Computed values

compound  symmetry  system  method  heat of formation [eV/atom]  expt.
Ca2MgSi2O7  #113  -  r2SCAN  -3.22  formation enthalpy -3865.6 kJ/mol (akermanite, 298 K, calorimetry)
KNbWO6  #46  -  r²SCAN+rVV10  -2.62  -
Ni3N  #221  -  r2SCAN  0.24  Ni3N (P6322): formation enthalpy 0.81 kJ/mol (298 K)
BaTe2O6  #63  -  r²SCAN+rVV10  -1.75  -
In4Bi3P  #215  -  r²SCAN+rVV10  -0.07  -
Sr4Fe6O13  #45  -  r²SCAN+U  -2.23  -
NbVP  #62  -  r2SCAN  -0.99  -
1T-ZrTe2  #164  -  r²SCAN+rVV10  -1.06  formation enthalpy -294.1 kJ/mol (powder, 298.15 K, fluorine combustion calorimetry)
Pt2CuSn  #139  -  r2SCAN  -0.36  -
Sc2SnSe  #166  -  r2SCAN  -1.22  -
Tm6IO12  #148  -  r2SCAN  -3.27  -
Li2PtAl  F-43m  -  r2SCAN  -0.73  -
Ni2SnO4  #227  -  r²SCAN+U  -1.48  -
NaCuS2  #14  -  r²SCAN+rVV10  -0.58  -
CdGa4Sb4Se  R3m  -  r²SCAN+rVV10  -0.30  -
Ba2CuF6  Cmce  -  PBE0  -3.34  -
NiSnSb2  #71  -  r2SCAN  -0.10  -
InZr3N2  #194  -  r2SCAN  -1.44  -
TlLaSe2  #166  -  r²SCAN+rVV10  -1.65  -
Ga3AlN4  Pm  -  r2SCAN  -0.89  -
BeSiP2  #122  -  r2SCAN  -0.45  -
TmGaS3  Ama2  -  r²SCAN+rVV10  -1.58  -
K3V3O8  #164  -  r²SCAN+U  -2.45  -
YCrTeO6  #163  -  HSE06  -2.23  -
ordered GeTe0.5Se0.5  #166  -  r2SCAN  -0.06  -
Na3Mg(CO3)(PO4)  P21/m  -  r²SCAN+U  -2.43  -
Ti4MoC4  #87  -  r2SCAN  -0.81  -
Nb2Cu2Be15  R-3m  -  r2SCAN  -0.21  -
Cs3ScF6  #128  -  r²SCAN+rVV10  -3.60  -
Sc5SbTe5  #8  no spin  r2SCAN  -1.35  -
La2Ni2Ge  #71  -  r2SCAN  -0.54  -
AgTaF6  #148  -  r²SCAN+rVV10  -2.96  -